Calculated properties

Calculations on the (111) surface of C (Fd-3m) (18.5 Å film, hydrogen-capped) with DFT-PBEsol yield an electron affinity of 0.8 eV.
Calculations on a (100) film of HfO₂ (about 9 Å thick, with tin in place of the outermost hafnium) with DFT-r2SCAN yield an electron affinity of 4.6 eV.
Calculations on the (112̄0) surface of delafossite CuGaO₂ (film thickness 5.9 Å) with DFT-PBEsol yield an electron affinity of 4.1 eV.
Experimentally, AlAs (zincblende, F-43m) has an electron affinity of 3.5 eV (298 K). Calculations on the (110) surface of cubic AlAs (film thickness 6.0 Å) with DFT-PBEsol yield an electron affinity of 5.2 eV.
When WS2 (R3m) is measured, the electron affinity is 3.62 eV (film, 1 layer, inverse photoemission with UPS). With rev-vdW-DF2, we obtain for a sheet of 2H-WS2 (P63/mmc) (3 layers) an electron affinity of 4.2 eV.
With DFT-PBE, we obtain for the (110) surface of NbP (I4₁md) (film thickness 8.2 Å) an electron affinity of 3.8 eV.
With DFT-r2SCAN, we obtain for the (101̄0) surface of wurtzite MgTe (film thickness 7.9 Å) an electron affinity of 3.0 eV.
With rev-vdW-DF2, we obtain for a sheet of In₂TeSe (Pmn2₁) (number of layers: 2) an electron affinity of 4.7 eV.
Calculations on a sheet of ScCl₃ (R3̄) (1 ML) with r²SCAN+D3(BJ) yield an electron affinity of 4.2 eV.
Calculations on the (11-20) surface of InGaPAs (P3m1) (6.1 Å film) with PBE+D4 yield an electron affinity of 4.5 eV.
Calculations on the As_Se defect in a sheet of In₂SeS (sublattice concentration 1/8) with DFT-HSE06 yield an electron affinity of 5.4 eV.
Calculations on the (112̄0) surface of CaCd₂P₂ (P3̄m1) (film thickness 6.4 Å) with DFT-PBE yield an electron affinity of 4.0 eV.
With DFT-r2SCAN, we obtain for a (10-11) film of Te (about 10 Å thick, with Se for the outermost Te) an electron affinity of 4.8 eV.
Calculations on the (010) surface of InGa₃P₂As₂ (Cm) (film thickness 8.0 Å) with HSE06@PBE yield an electron affinity of 3.8 eV.
Calculations on the (112̄0) surface of Ge₃Si (R3m) (H-terminated 9.9 Å slab) with DFT-r2SCAN yield an electron affinity of 3.3 eV.
With PBE+D3(BJ), we obtain for a sheet of Zr₃TiSe₈ (Pmm2) (number of layers: 2) (remark: doubtful) an electron affinity of 5.5 eV.